Task: estimate the r²SCAN result for HgMnAl4Se8 (P-4).
Answer: largest atomic moment 4.34 μB, magnetisation 0.00 T and lead of parallel spins over the best other order -3 meV per magnetic atom

Task: estimate the r²SCAN result for the (131) surface plane of Zr4Ta2C5 (C2/m).
Answer: work function 3.43 eV

Task: estimate the GGA-PBEsol result for Hf5BN4 (I4/m) (compare: mixture).
Answer: band gap in PBEsol 0.00 eV

Q: What does r²SCAN give for CaBi2Se4 (R-3m)?
A: The density-of-states mass of the electrons is 0.25 mₑ, the density-of-states mass of the holes is 0.35 mₑ, the mean hole mass in r2SCAN is 0.37 mₑ, the electrons' least distance to the next band, among the states near their edge is 0.42 eV, the electron mass in the lightest direction is 0.17 mₑ and the electron mass in the heaviest direction is 0.64 mₑ.

Q: What does r2SCAN+rVV10 give for the (110) surface plane of AgZnGaSe3 (I-42d)?
A: The ionization energy is 5.92 eV.

Q: What does HSE give for Ba3Nb4O12 (P4/mmm)?
A: The net moment is 0.00 μB/atom.

Task: estimate the r2SCAN+U result for Zn2MnTa2O8 (C2/c).
Answer: volume 11.5 Å³/atom
Experimentally, Zn2MnTa2O8 (C2/c) has a volume of 11.48 Å³/atom (diffraction).

Task: estimate the r2SCAN, against HSE06's band edges result for Ag on Zn's site in ZnO (F-43m).
Answer: defect's acceptor level, above the valence-band top 1.55 eV and defect's deepest level, from the nearer band edge 0.85 eV